DFT results

With optB86b-vdW, we obtain for Ga1 Sb2 Sc1 Te6 [R3m] (remark: doubtful: it includes the strain energy of another functional's geometry) an E_form of -0.39 eV atom⁻¹. With hybrid DFT (HSE06), we obtain for Heusler FeCo2Ga a theoretical Eg of 0.00 eV. Experiment gives it a band gap of 0 eV (metallic, no gap). Calculations on Br2 Cd1 Cl2 K2 [C2/m] with DFT (r2SCAN) yield a highest Gamma-point phonon wavenumber of the calculated cell of 234.7 cm⁻¹. Calculations on alpha-ThSi2-type LaGe2 (uniaxial strain ∥ [001]: +0.5%) with DFT (r2SCAN) yield a volume of 24.1 Å^3/atom.